Calculated properties

compound  symmetry  system  theory  remark  result  experiment
ReVSe₄  -  2D slab, lattice parameters set to VReS₄ values  LDA  -  mh* (harmonic average over directions) 1.146 m_e  -
monoclinic Ta₂LuYO₈  C2  -  r2SCAN  -  calculated band-gap energy 4.6 eV  -
B1 silver monochloride  -  lattice parameters set to AgBr values  PET-OMat-S (machine-learned potential)  -  C11 16.36 GPa; C12 25.77 GPa; C44 10.00 GPa  unstrained AgCl (Fm-3m): C12 36.2 GPa (single crystal, 293 K, ultrasonic); unstrained AgCl (NaCl structure, Fm-3m): C44 6.25 GPa (single crystal, 298 K); unstrained AgCl (NaCl type, Fm-3m): C11 60.1 GPa (single crystal, 298 K)
hexagonal vanadium diboride  -  -  vdW-DF-cx  -  enthalpy of formation -0.8 eV atom⁻¹  formation enthalpy -203.7 kJ/mol (298 K, phase equilibria)
rhombohedral AlGaO₃  R3̄  -  PBE  -  volume 10 A^3/atom  -
K2BiNbO6  Fm-3m  -  PBE  -  enthalpy of formation -1.8 eV atom⁻¹  -
tetragonal MoW₂O₉  P4/mmm  -  PBE  -  volume 14 A^3/atom  -
tetragonal Sn₃Cd₃Mg₂O₈  P4mm  -  PBE+D3(BJ)  -  a-axis length 4.031 Å; unit-cell edge length c 15.86 Å; ρ 5.606 g/cm³; average nearest-neighbor distance 2.162 Å  -
orthorhombic Mo₂WNb  Cmm2  +3% axial strain in the [100] direction  PBEsol  -  density of electronic states g(E) within roughly 0.2 eV on either side of the Fermi level 0.509 states/eV per atom; Fermi velocity averaged over the Fermi surface 6.698 10⁵ m/s  -
ScV2N2I  P-6m2  -  PET-MAD-S 1.6 (machine-learned potential)  without LO-TO splitting  maximum zone-center phonon frequency (no LO-TO splitting) 467 cm-1  -
WSSe  P-3m1  -  PBE+D3(BJ)  -  volume 19 A^3/atom  -
trigonal ordered CuIn₀.₇₅Ga₀.₂₅O₂  P3̄m1  -  MACE-MPA-0 (machine-learned potential)  -  C44 18.96 GPa  -
PtNi  R-3m  -  PBEsol  -  net spin moment 0.5 μ_B/atom  Ni0.5Pt0.5 (alloy, Fm-3m): saturation moment per atom 0.22 μB (average moment per atom)
CrB-type CaSi  Cmcm  -3% uniaxial strain along [010]  PBE  -  a-axis length 4.582 Å; lattice parameter b 10.44 Å; unit-cell edge length c 3.924 Å; ρ 2.412 g/cm³; average nearest-neighbor distance 2.745 Å; distance from calcium to the closest atom in its first coordination shell 3.042 Å  CaSi (Cmcm): a = 4.59, b = 10.795, c = 3.91 Å (diffraction, on the paper's own axes); unstrained CaSi (Cmcm): density 2.39 g/cm³
B20 manganese silicide  P2₁3  under biaxial strain of -1% in the (001) plane  PBEsol  -  density of electronic states g(E) within roughly 0.2 eV on either side of the Fermi level 0.664 states/eV per atom; spin polarization P close to the Fermi level -42.84 %; maximum spin magnetic moment on a single atom 0.949 μB  unstrained MnSi (B20, P213): ordered moment 0.4 μB (for Mn, approximate, helical ordered state)
orthorhombic NiCuRu₂  Pmmm  -  PBEsol  -  density of electronic states g(E) within roughly 0.2 eV on either side of the Fermi level 1.157 states/eV per atom; Fermi velocity averaged over the Fermi surface 3.348 10⁵ m/s  -